First-principles data

Ru$_{2}$O$_{5}$ (C2/m) was studied in GW (G0W0 from r2SCAN), where its theoretical direct band gap equals 1.02 eV, its quasi-particle pole strength at the valence band top equals 0.67 and its CBM quasiparticle weight Z equals 0.65. Within GW (G0W0 from r2SCAN), α-PbO2-type GeO$_{2}$ (Pbcn) is found to have a theoretical direct band gap of 4.61 eV, a quasi-particle pole strength at the valence band top of 0.79, a CBM quasiparticle weight Z of 0.84, a theoretical electronic band gap E$_{g}$ with SOC included of 4.61 eV and a theoretical lowest direct energy gap with spin–orbit effects of 4.61 eV. When GeO2 (rutile, P42/mnm) is measured, the band gap is 4.6 eV and the band gap is 4.68 eV (10 K, optical absorption). K$_{2}$GaB$_{5}$O$_{10}$·4H$_{2}$O (C222$_{1}$) was studied in hybrid DFT (HSE06), where its theoretical direct band gap equals 6.69 eV and its theoretical electronic band gap E$_{g}$ with SOC included equals 6.69 eV. Within r2SCAN+U, CrCuBaF$_{7}$ (C2) is found to have a theoretical direct band gap of 1.37 eV. AcYTl$_{2}$S$_{4}$ (P2/m) was studied in hybrid DFT (HSE06), where its theoretical direct band gap equals 2.60 eV, its theoretical electronic band gap E$_{g}$ with SOC included equals 2.09 eV and its theoretical lowest direct energy gap with spin–orbit effects equals 2.49 eV. Na6CuCl8 (I4/mmm) was studied in hybrid DFT (HSE06), where its theoretical direct band gap equals 2.48 eV. In$_{2}$MgSe$_{4}$ (R-3m) was studied in hybrid DFT (HSE06), where its theoretical direct band gap equals 1.29 eV, its theoretical electronic band gap E$_{g}$ with SOC included equals 1.15 eV and its theoretical lowest direct energy gap with spin–orbit effects equals 1.15 eV. CoFeRbAs$_{2}$ (I-4m2) was studied in hybrid DFT (HSE06), where its theoretical direct band gap equals 0.43 eV. Y$_{3}$LiNa$_{2}$Se$_{6}$ (C2/m) was studied in hybrid DFT (HSE06), where its theoretical direct band gap equals 3.11 eV, its theoretical electronic band gap E$_{g}$ with SOC included equals 2.47 eV and its theoretical lowest direct energy gap with spin–orbit effects equals 3.07 eV. LiCr2SbO6 (R3) was studied in hybrid DFT (HSE06), where its theoretical direct band gap equals 4.14 eV and its theoretical electronic band gap E$_{g}$ with SOC included equals 4.13 eV. TiTlCs$_{2}$Br$_{6}$ (P-1) was studied in hybrid DFT (HSE06), where its theoretical direct band gap equals 2.61 eV and its theoretical electronic band gap E$_{g}$ with SOC included equals 2.52 eV. BiZnBa$_{2}$As (P2$_{1}$/m) was studied in hybrid DFT (HSE06), where its theoretical direct band gap equals 0.73 eV, its theoretical electronic band gap E$_{g}$ with SOC included equals 0.54 eV and its theoretical lowest direct energy gap with spin–orbit effects equals 0.54 eV.